Simulation summary

formula & symmetry & system & theory & remark & result & measured \\
\hline
TiRu$_{3}$Ta$_{2}$ & P$\bar{3}$m1, No. 164 & - & MACE-MPA-0 (machine-learned potential) & - & elastic stiffness constant C$_{44}$ 25.71 GPa; polycrystalline Poisson's ratio ν (Hill average) 0.440; longitudinal wave speed c$_{L}$ in a polycrystal 4.401 km s⁻¹; S-wave velocity of the polycrystalline material 1.439 km s⁻¹; Debye temperature (elastic) 196.1 K & - \\
BeCdSSe & P3m1 & - & GLLB-SC & - & effective mass of electrons 0.20 mₑ & - \\
MgCaO2 & R-3m & - & rSCAN & - & effective mass of electrons 0.73 mₑ & - \\
beryllium telluride & F$\bar{4}$3m, No. 216 & - & PBE & - & cell volume per atom 23 Å³/atom & - \\
calcium cyanamide & R$\bar{3}$m, No. 166 & - & PBEsol & - & cell volume per atom 14 Å³/atom & volume = 14.54 Å³/atom (diffraction) \\
L10 PdPt & - & - & rSCAN & doubtful: the average over energy may be far from the value at the Fermi level itself, and can even change the other way & density of states within about 0.4 eV of the Fermi energy 1.494 states/eV per atom & - \\
B4 magnesium sulphide & - & - & PBEsol & - & calculated density 2.079 g cm⁻³; average nearest-neighbor distance 2.444 angstrom; lattice parameter a 4.025 angstrom; lattice parameter c 6.415 angstrom; avg. NN distance at the Mg site (4 neighbors) 2.446 angstrom & MgS (cubic, Fm-3m): density = 2.68 g/cm³ (298 K) \\
Al$_{3}$P$_{2}$As & I$\bar{4}$m2, No. 119 & - & PET-OMat-S (machine-learned potential) & - & frequency of the lowest Γ-point optical mode (negative values denote imaginary frequencies) 102.8 cm⁻¹; isotropic average of the lattice thermal conductivity tensor at 300 K 45.18 W/(m K); 300 K lattice thermal conductivity (LTC) transverse to the c axis 51.73 W/(m K); orientation-averaged phonon thermal conductivity at 300 K for isotopically pure material 45.18 W/(m K) & - \\
CuAl & Pm$\bar{3}$m, No. 221 & in the unit cell of NiAl & PBE & - & theoretical band gap 0.0 eV & unstrained CuAl (body-centered orthorhombic): band gap = 0 eV (metallic, no gap) \\
LiRuGa2 & Fm-3m & - & LDA & - & K$_{0}$ 139 GPa & - \\
hafnium monocarbide & Fm$\bar{3}$m, No. 225 & in the unit cell of NbC & PBEsol & - & density of states within about 0.2 eV of the Fermi energy 0.138 states/eV per atom; direction-averaged Drude plasma frequency 3.586 eV; direction-averaged ρλ 27.47 10⁻¹⁶ Ω m² & - \\
scheelite-type barium molybdate & I4$_{1}$/a, No. 88 & - & LAK & doubtful: it includes the strain energy of another functional's geometry & E$_{f}$ -2.9 eV atom⁻¹ & formation enthalpy = -1550 kJ/mol (scheelite, tetragonal, powder, 298.15 K, solution calorimetry) \\
Na & Im-3m & at 6 GPa & PBEsol & doubtful & directionally averaged linear coefficient of thermal expansion (CTE) at 300 K 16.13 10⁻⁶/K; mode-averaged Grüneisen parameter at T = 300 K 0.804 & Na (Im-3m) at ambient pressure: linear thermal expansion coefficient = 71 10⁻⁶/K (253 to 373 K); Na (bcc, Im-3m) at ambient pressure: Grüneisen parameter = 1.25 \\
zinc-blende beryllium selenide & - & -2.25% biaxial strain in (001), no Poisson relaxation & PBEsol & - & effective mass of electrons 0.33 mₑ & - \\
TiSiSe & P4/nmm, No. 129 & - & PBEsol & - & E$_{f}$ -1.0 eV atom⁻¹ & - \\
2H-SnS2 & P-3m1 & at 4.5 GPa & HSE06@PBE & - & theoretical band gap 1.6 eV & SnS2 (P-3m1): band gap = 2.21 eV (single crystal, grown by chemical vapor transport) \\